Simulation summary

PBEsol predicts that neutral Vac_{C} (site 1 of 5) in HfTa2Nb2C5 (space group Cm) (30-atom simulation cell) has an average outward displacement of the defect's nearest neighbors of 0.087 angstrom and a displacement d_max of the most displaced host atom of 0.114 angstrom.
PBEsol predicts that a (100) slab of Mg2SnO4 (space group Pbam) (slab thickness = 7.8 Å) has an average nearest-neighbour interatomic distance of 2.005 angstrom, a separation of the film's two opposite outermost atomic planes of 7.401 angstrom and a min. internuclear distance of 1.967 angstrom.
HSE06 predicts that β-Sn3N4 (space group P63/m) has a calculated minimum direct energy gap of 1.188 eV. Experimentally, Sn3N4 (Fd-3m) has a band gap of 1.6 eV (powder, soft X-ray absorption and emission spectroscopy).
PBEsol gives a (010) slab of GeSi5 (space group Imm2) (5.8 Å slab, dangling bonds saturated with H) a calculated minimum direct energy gap of 1.378 eV.